{"compound": "Zr", "space_group": "No. 72", "method": "PBEsol", "D_calc [g/cm^3]": 6.775, "mean distance to the closest neighbouring atom [angstrom]": 2.970, "a-axis lattice constant [angstrom]": 5.317, "unit-cell parameter b [angstrom]": 8.221, "cell parameter along the c axis [angstrom]": 6.138, "shortest interatomic distance involving Zr [angstrom]": 2.921, "measured": "Zr (hcp, P63/mmc): density = 6.53 g/cm³ (298 K, uncertain)"}
{"compound": "Ga1 N2 Y1", "space_group": "No. 156", "method": "PBE", "D_calc [g/cm^3]": 5.134, "mean distance to the closest neighbouring atom [angstrom]": 2.057, "a-axis lattice constant [angstrom]": 3.530, "cell parameter along the c axis [angstrom]": 16.78, "Y-site bond length averaged over the 4 nearest neighbours [angstrom]": 2.218}
{"compound": "Sb2Ga2P3As", "space_group": "Pm", "method": "PBEsol", "D_calc [g/cm^3]": 4.437, "mean distance to the closest neighbouring atom [angstrom]": 2.411, "a-axis lattice constant [angstrom]": 6.250, "unit-cell parameter b [angstrom]": 3.816, "cell parameter along the c axis [angstrom]": 8.715, "β (conventional cell) [deg]": 97.44}
{"compound": "Sr2CoAg", "space_group": "P4/mmm", "method": "PBEsol", "D_calc [g/cm^3]": 5.617, "mean distance to the closest neighbouring atom [angstrom]": 3.158, "a-axis lattice constant [angstrom]": 3.650, "cell parameter along the c axis [angstrom]": 7.588, "Sr-site bond length averaged over the 13 nearest neighbours [angstrom]": 3.363}
{"compound": "B1 In2 N5 Sc2", "space_group": "No. 160", "method": "PBEsol", "D_calc [g/cm^3]": 6.281, "mean distance to the closest neighbouring atom [angstrom]": 2.167, "a-axis lattice constant [angstrom]": 3.117, "cell parameter along the c axis [angstrom]": 37.74, "B-site bond length averaged over the 6 nearest neighbours [angstrom]": 2.022}
{"compound": "filled skutterudite LaFe4P12", "system": "+0.5% isotropic strain within the (001) plane", "method": "PBEsol", "D_calc [g/cm^3]": 5.211, "mean distance to the closest neighbouring atom [angstrom]": 2.271, "shortest Fe–neighbor distance in the first coordination shell [angstrom]": 2.223, "distance from Fe to its farthest first-shell neighbor [angstrom]": 2.232, "strain perpendicular to the (001) plane [%]": -0.228, "measured": "unstrained LaFe4P12 (Im-3): density = 5.08 g/cm³ (X-ray density, X-ray diffraction)"}
{"compound": "Al1 In3 N4", "space_group": "No. 25", "method": "PBE+D3(BJ)", "D_calc [g/cm^3]": 5.831, "mean distance to the closest neighbouring atom [angstrom]": 1.983, "a-axis lattice constant [angstrom]": 3.459, "unit-cell parameter b [angstrom]": 5.709, "cell parameter along the c axis [angstrom]": 6.165, "In-site bond length averaged over the 3 nearest neighbours [angstrom]": 2.066}
{"compound": "Li1 Na1 O2", "space_group": "No. 156", "method": "PBEsol", "D_calc [g/cm^3]": 2.472, "mean distance to the closest neighbouring atom [angstrom]": 1.893, "a-axis lattice constant [angstrom]": 3.459, "cell parameter along the c axis [angstrom]": 8.026, "mean first-shell distance at the O site [angstrom]": 1.546}
{"compound": "orthorhombic perovskite LaYO3", "method": "PBE", "D_calc [g/cm^3]": 5.922, "mean distance to the closest neighbouring atom [angstrom]": 2.286, "a-axis lattice constant [angstrom]": 6.104, "unit-cell parameter b [angstrom]": 8.588, "cell parameter along the c axis [angstrom]": 5.901, "Y-site bond length averaged over the 6 nearest neighbours [angstrom]": 2.277, "measured": "a = 5.89, b = 6.086, c = 8.511 Å (orthorhombic perovskite, Pbnm setting, on the paper's own axes)"}
{"compound": "PbWSe4", "space_group": "P2/m", "method": "rev-vdW-DF2", "D_calc [g/cm^3]": 7.957, "mean distance to the closest neighbouring atom [angstrom]": 2.597, "a-axis lattice constant [angstrom]": 5.724, "unit-cell parameter b [angstrom]": 3.536, "cell parameter along the c axis [angstrom]": 7.323, "β (conventional cell) [deg]": 95.56}
{"compound": "Ge1 Sb2 Te4", "space_group": "No. 119", "method": "PBEsol", "D_calc [g/cm^3]": 6.384, "mean distance to the closest neighbouring atom [angstrom]": 2.968, "a-axis lattice constant [angstrom]": 6.015, "cell parameter along the c axis [angstrom]": 11.89, "Sb-site bond length averaged over the 6 nearest neighbours [angstrom]": 3.018, "measured": "Ge1 Sb2 Te4 (stable, layered, R-3m): density = 6.467 g/cm³ (calculated from lattice parameters)"}
{"compound": "Cr2 O6 Rb1", "space_group": "No. 227", "method": "LDA", "D_calc [g/cm^3]": 4.294, "mean distance to the closest neighbouring atom [angstrom]": 1.929, "a-axis lattice constant [angstrom]": 9.594, "Cr-site bond length averaged over the 6 nearest neighbours [angstrom]": 1.794}
{"compound": "MgS", "space_group": "P63mc", "method": "PBEsol", "D_calc [g/cm^3]": 2.077, "mean distance to the closest neighbouring atom [angstrom]": 2.445, "a-axis lattice constant [angstrom]": 4.000, "cell parameter along the c axis [angstrom]": 26.01, "Mg-site bond length averaged over the 4 nearest neighbours [angstrom]": 2.446, "measured": "MgS (Fm-3m): density = 2.68 g/cm³ (pycnometry)"}
{"compound": "HfZrW2Cr2", "space_group": "Imm2", "method": "PBEsol", "D_calc [g/cm^3]": 12.63, "mean distance to the closest neighbouring atom [angstrom]": 2.706, "a-axis lattice constant [angstrom]": 5.106, "unit-cell parameter b [angstrom]": 5.270, "cell parameter along the c axis [angstrom]": 7.246, "Cr-site bond length averaged over the 6 nearest neighbours [angstrom]": 2.570}
{"compound": "Ge1 Ti1", "space_group": "No. 194", "method": "PBE", "D_calc [g/cm^3]": 4.610, "mean distance to the closest neighbouring atom [angstrom]": 2.533, "a-axis lattice constant [angstrom]": 4.448, "cell parameter along the c axis [angstrom]": 5.065, "Ti-site bond length averaged over the 4 nearest neighbours [angstrom]": 2.550, "measured": "Ge1 Ti1 (orthorhombic, Pmm2): density = 5.86 g/cm³"}
{"compound": "cubic PbZrO3", "system": "relaxed from Pmmm", "method": "PBE", "D_calc [g/cm^3]": 7.843, "mean distance to the closest neighbouring atom [angstrom]": 2.266, "a-axis lattice constant [angstrom]": 4.186, "shortest interatomic distance involving Pb [angstrom]": 2.960, "measured": "density = 7.9826 g/cm³ (cubic perovskite, 520 K, X-ray density from lattice constant), a = 4.16 Å (cubic perovskite, paraelectric, 523 K)"}
{"compound": "B2 HfRu", "space_group": "Pm-3m", "system": "-1% biaxial strain in the (110) plane", "method": "PBEsol", "D_calc [g/cm^3]": 14.20, "mean distance to the closest neighbouring atom [angstrom]": 2.752, "shortest Ru–neighbor distance in the first coordination shell [angstrom]": 2.752, "distance from Ru to its farthest first-shell neighbor [angstrom]": 2.786, "strain perpendicular to the (110) plane [%]": 0.862}
{"compound": "ZnAl2O4 spinel", "space_group": "No. 227", "system": "-0.8% isotropic strain within the (001) plane", "method": "PBE", "D_calc [g/cm^3]": 4.488, "mean distance to the closest neighbouring atom [angstrom]": 1.930, "shortest Zn–neighbor distance in the first coordination shell [angstrom]": 1.969, "distance from Zn to its farthest first-shell neighbor [angstrom]": 1.969, "strain perpendicular to the (001) plane [%]": 0.857, "measured": "unstrained ZnAl2O4 (gahnite, Fd-3m): density = 4.55 g/cm³ (specific gravity of mineral)"}
{"compound": "Al1 Cu2 Ga1 O4", "space_group": "No. 164", "method": "PBE", "D_calc [g/cm^3]": 5.510, "mean distance to the closest neighbouring atom [angstrom]": 1.902, "a-axis lattice constant [angstrom]": 2.951, "cell parameter along the c axis [angstrom]": 11.50, "Al-site bond length averaged over the 6 nearest neighbours [angstrom]": 1.951}
{"compound": "Ni1 Pt2 Zn1", "space_group": "No. 12", "method": "LDA", "D_calc [g/cm^3]": 16.09, "mean distance to the closest neighbouring atom [angstrom]": 2.606, "a-axis lattice constant [angstrom]": 8.527, "unit-cell parameter b [angstrom]": 2.721, "cell parameter along the c axis [angstrom]": 4.661, "β (conventional cell) [deg]": 100.9}
{"compound": "3C-SiC", "system": "uniaxial strain ε = -0.75% along [110]", "method": "PBE", "D_calc [g/cm^3]": 3.172, "mean distance to the closest neighbouring atom [angstrom]": 1.893, "shortest C–neighbor distance in the first coordination shell [angstrom]": 1.893, "distance from C to its farthest first-shell neighbor [angstrom]": 1.899, "⟨ε⊥⟩ [%]": 0.111, "measured": "unstrained SiC (3C, F-43m): density = 3.211 g/cm³"}
{"compound": "C8 Si7 Zr1", "space_group": "No. 6", "method": "r²SCAN", "D_calc [g/cm^3]": 3.607, "mean distance to the closest neighbouring atom [angstrom]": 1.897, "a-axis lattice constant [angstrom]": 5.433, "unit-cell parameter b [angstrom]": 3.133, "cell parameter along the c axis [angstrom]": 10.38, "β (conventional cell) [deg]": 90.07}
{"compound": "CdSn2ZnO4", "space_group": "I4mm", "method": "PBE+D3(BJ)", "D_calc [g/cm^3]": 5.845, "mean distance to the closest neighbouring atom [angstrom]": 2.090, "a-axis lattice constant [angstrom]": 5.550, "cell parameter along the c axis [angstrom]": 8.838, "Cd-site bond length averaged over the 4 nearest neighbours [angstrom]": 2.259}
{"compound": "Al2 Ga2 N3 P1", "space_group": "No. 6", "method": "PBEsol", "D_calc [g/cm^3]": 4.313, "mean distance to the closest neighbouring atom [angstrom]": 1.984, "a-axis lattice constant [angstrom]": 5.396, "unit-cell parameter b [angstrom]": 3.302, "cell parameter along the c axis [angstrom]": 5.756, "β (conventional cell) [deg]": 90.46}
{"compound": "Si3 Sn5", "space_group": "No. 156", "method": "r²SCAN", "D_calc [g/cm^3]": 4.825, "mean distance to the closest neighbouring atom [angstrom]": 2.631, "a-axis lattice constant [angstrom]": 4.332, "cell parameter along the c axis [angstrom]": 14.35, "Sn-site bond length averaged over the 4 nearest neighbours [angstrom]": 2.717}
{"compound": "PbCaFeTaO6", "space_group": "F-43m", "method": "PBE", "D_calc [g/cm^3]": 8.058}
{"compound": "Al2 O6 Sc1 Y1", "space_group": "No. 123", "method": "PBE", "D_calc [g/cm^3]": 4.730, "mean distance to the closest neighbouring atom [angstrom]": 1.991, "a-axis lattice constant [angstrom]": 5.204, "cell parameter along the c axis [angstrom]": 3.679, "Sc-site bond length averaged over the 12 nearest neighbours [angstrom]": 2.594}
{"compound": "Al2 In1", "space_group": "No. 164", "method": "PBE", "D_calc [g/cm^3]": 4.583, "mean distance to the closest neighbouring atom [angstrom]": 2.923, "a-axis lattice constant [angstrom]": 3.064, "cell parameter along the c axis [angstrom]": 7.520, "In-site bond length averaged over the 12 nearest neighbours [angstrom]": 3.122}
{"compound": "Sr2TiRuO6", "space_group": "P4/mmm", "method": "PBE", "D_calc [g/cm^3]": 5.693, "mean distance to the closest neighbouring atom [angstrom]": 2.120, "a-axis lattice constant [angstrom]": 5.614, "cell parameter along the c axis [angstrom]": 3.889, "Ti-site bond length averaged over the 6 nearest neighbours [angstrom]": 1.959}
{"compound": "NbAs", "space_group": "I41md", "method": "PBEsol", "D_calc [g/cm^3]": 8.118, "mean distance to the closest neighbouring atom [angstrom]": 2.604, "a-axis lattice constant [angstrom]": 3.440, "cell parameter along the c axis [angstrom]": 11.60, "As-site bond length averaged over the 6 nearest neighbours [angstrom]": 2.608, "measured": "density = 7.93 g/cm³ (tetragonal), a = 3.452, c = 11.68 Å (NbAs type)"}
{"compound": "Mg2HfTiO6", "space_group": "Fm-3m", "method": "PBEsol", "D_calc [g/cm^3]": 5.066, "mean distance to the closest neighbouring atom [angstrom]": 2.096, "a-axis lattice constant [angstrom]": 7.864, "Mg-site bond length averaged over the 12 nearest neighbours [angstrom]": 2.781}
{"compound": "Ge2 Pd1 Si2 Ti3", "space_group": "No. 6", "method": "PBE", "D_calc [g/cm^3]": 5.778, "mean distance to the closest neighbouring atom [angstrom]": 2.572, "a-axis lattice constant [angstrom]": 6.081, "unit-cell parameter b [angstrom]": 3.023, "cell parameter along the c axis [angstrom]": 7.059, "β (conventional cell) [deg]": 90.66}